## Co3NiAl4 (Im-3m)
r²SCAN results
remark: doubtful
atomic volume: 11.5 A^3/atom

## LaIrPtSi2 (P4/nmm)
GGA-PBEsol results
atomic volume: 17.5 A^3/atom

## ordered CdS0.5Se0.5 (Pmmn)
GGA-PBEsol results
atomic volume: 21.1 A^3/atom

## MoPt4 (R-3m)
WC results
atomic volume: 15.1 A^3/atom

## CdHgS2 (P21)
Stillinger-Weber (force field) results
atomic volume: 25.0 A^3/atom

## EuCo4P3 (P4/mmm), -1% isotropic strain within the (001) plane
r²SCAN results
atomic volume: 13.6 A^3/atom

## PbSn2Se3 (Immm)
HSE results
atomic volume: 27.9 A^3/atom

## half-Heusler MnPtSn (F-43m)
r²SCAN results
atomic volume: 19.9 A^3/atom
experiment: volume = 20.47 Å³/atom (diffraction)